| Crystal | Space group | Theory | Shear modulus G [GPa] | E-modulus [GPa] | Poisson's ratio ν | Mass density [g cm⁻³] | Bulk modulus of elasticity [GPa] | A_U | expt. |
|---|---|---|---|---|---|---|---|---|---|
| rock-salt SnTe | Fm-3m | r2SCAN+rVV10 | 31.7 | 77.6 | 0.22 | 6.45 | 46.8 | 2.4 | shear modulus = 20.8 GPa (isotropic average of measured elastic constants), Young's modulus = 51.2 GPa (ultrasonic pulse echo), Poisson's ratio = 0.267 (isotropic average of measured elastic constants), density = 6.45 g/cm³ (298 K), bulk modulus = 44.7 GPa (cubic, single crystal, 150 K, from single-crystal elastic constants) |